Te-I, under uniaxial strain of +2% in the [11-20] direction, other dimensions fixed; PBE+D3(BJ) (remark: doubtful: the gap is so narrow that the bands may be crossed or inverted); calculated band gap 0.0 eV [lab value: unstrained Te (trigonal, P3121): band gap = 0.32 eV (quoted from earlier literature)]
GeSe, ultrathin sheet; DFT-PBE; electron affinity χ 3.4 eV
tetragonal GaInP2 in P-4m2; WC; electron effective mass 0.07 m0 [lab value: GaInP2 (alloy, F-43m): electron mass = 0.092 m_e (film, optically detected cyclotron resonance)]
δ3-MoN, uniaxially strained by +2% along [0001]; DFT-PBE; N(E) within ~0.4 eV of EF 0.433 states/eV per atom; uniaxial normal stress (compression negative) 11.78 GPa
monoclinic Pb4SSeTe2 in P2/m; DFT (LDA); V/N 29 Å^3/atom
rhombohedral AlBiO3 in R32; DFT-PBE; V/N 13 Å^3/atom
GeInSbTe4, ultrathin sheet; DFT-PBE; calculated band gap 0.0 eV
tetragonal NbAlSr2O6 in P4/mmm; rSCAN; calculated band gap 0.8 eV
hexagonal Ti6BSi2 in P-62m, +4.5% shear deformation between [1-100] and [0001]; DFT-PBE; average nearest-neighbour interatomic distance 2.470 Å; shortest bond length from B to its first coordination sphere 2.292 Å; longest B–X distance (X = first-shell neighbor) 2.345 Å
ferroelectric NbLiO3 in R3c, biaxial ε∥ = -1.5%, (10-10) plane; PET-OMat-S (machine-learned potential); V/N 11 Å^3/atom [lab value: unstrained NbLiO3 (R3c): volume = 10.63 Å³/atom (293 K, diffraction)]
D03 Cu3Al in Fm-3m; MACE-MPA-0 (machine-learned potential); V/N 12 Å^3/atom
orthorhombic ZnMgO2 in Cmmm, biaxial ε∥ = -0.8%, (001) plane; DFT-r2SCAN; V/N 12 Å^3/atom